DFT results

PBEsol+D3(BJ) gives a (11$\bar{2}$0)-oriented trigonal GaAlNP surface (space group P3m1, No. 156) (3.5 Å film) a calculated band gap E$_{g}$ of 2.5 eV.

HSE06 gives orthorhombic CuAgGa$_{4}$As$_{2}$Te$_{4}$ (space group C222, No. 21) a calculated band gap E$_{g}$ of 0.7 eV.

PBEsol predicts that a (010)-oriented orthorhombic Mn$_{2}$Rh$_{3}$Si surface (space group Cmmm, No. 65) (6.3 Å film) has a calculated band gap E$_{g}$ of 0.0 eV.

HISS gives a (001)-oriented monoclinic Au$_{2}$Ag$_{8}$In surface (space group C2/m, No. 12) (18.7 Å film) a calculated band gap E$_{g}$ of 0.0 eV.

HSE06 predicts that K2PdH6 (space group Fm-3m) has a calculated band gap E$_{g}$ of 4.5 eV.

HISS gives a (110)-oriented tetragonal Sr$_{3}$YZn$_{4}$ surface (space group P4/mmm, No. 123) (7.9 Å film) a calculated band gap E$_{g}$ of 0.0 eV.

HSE06 gives Ir4Pd5 (space group I4/mmm) a calculated band gap E$_{g}$ of 0.0 eV.

HISS gives a 2D sheet of orthorhombic AuInTe$_{2}$ (space group Pccm, No. 49) (2 layers) a calculated band gap E$_{g}$ of 2.1 eV.

LDA gives BAl4PSb4 (space group Cm) a calculated band gap E$_{g}$ of 0.0 eV.

PBEsol gives a (10$\bar{1}$0)-oriented hexagonal Ti$_{2}$CSb surface (space group P6$_{3}$/mmc, No. 194) (13.9 Å film) a calculated band gap E$_{g}$ of 0.0 eV.

HSEsol predicts that rhombohedral Al$_{2}$Mo$_{5}$ (space group R$\bar{3}$m, No. 166) has a calculated band gap E$_{g}$ of 0.0 eV.

HSE06 gives the (100) surface of Ti2Si (space group I4/mcm) (12.2 Å film) a calculated band gap E$_{g}$ of 0.0 eV.

HSE06 gives the (101) surface of rutile VO2 (space group P42/mnm) (4.8 Å film) (remark: doubtful) a calculated band gap E$_{g}$ of 1.5 eV. Experimentally, bulk VO2 (P21/c) has a band gap of 0.6 eV (298 K).

PBEsol gives monoclinic Rb$_{2}$CaZn$_{2}$S$_{4}$ (space group C2/m, No. 12) a calculated band gap E$_{g}$ of 2.4 eV.

HSE06 predicts that monoclinic TiNb$_{2}$Ga$_{3}$ (space group P2/m, No. 10) has a calculated band gap E$_{g}$ of 0.0 eV.

MS1 gives tetragonal ordered Mg$_{0.6}$Hg$_{0.4}$Se (space group I$\bar{4}$m2, No. 119) a calculated band gap E$_{g}$ of 0.9 eV.

HSE06 predicts that orthorhombic Al$_{2}$Te$_{5}$ (space group Cmc2$_{1}$, No. 36) has a calculated band gap E$_{g}$ of 1.6 eV.

PBEsol+D3(BJ) predicts that a (10$\bar{1}$0)-oriented hexagonal SrTe surface (space group P6$_{3}$/mmc, No. 194) (11.9 Å film) has a calculated band gap E$_{g}$ of 1.7 eV. Experimentally, bulk SrTe (Fm-3m) has a smallest direct gap of 3.6 eV (optical spectroscopy).

HSE06 gives a (11$\bar{2}$0)-oriented rhombohedral KPF$_{6}$ surface (space group R$\bar{3}$, No. 148) (3.7 Å film) a calculated band gap E$_{g}$ of 9.3 eV.

HSE03 predicts that a (001)-oriented orthorhombic Pd$_{2}$Al surface (space group Pnma, No. 62) (3.9 Å film) has a calculated band gap E$_{g}$ of 0.0 eV.

r2SCAN+D4 predicts that tetragonal Na$_{4}$InBr$_{5}$ (space group I4/m, No. 87) has a calculated band gap E$_{g}$ of 2.9 eV.

HSE06+D3(BJ) gives a 2D sheet of monoclinic Mg$_{2}$VBr$_{6}$ (space group C2/m, No. 12) (2 layers) a calculated band gap E$_{g}$ of 4.2 eV.

HSE06+D3 gives a 2D sheet of rhombohedral SiP (space group R$\bar{3}$m, No. 166) (2 layers) a calculated band gap E$_{g}$ of 1.9 eV. Experimentally, bulk SiP (Cmc21) has a band gap of 1.71 eV.

rVV10 predicts that a 2D sheet of triclinic HgVO$_{3}$ (space group P$\bar{1}$, No. 2) (2 layers) has a calculated band gap E$_{g}$ of 2.0 eV.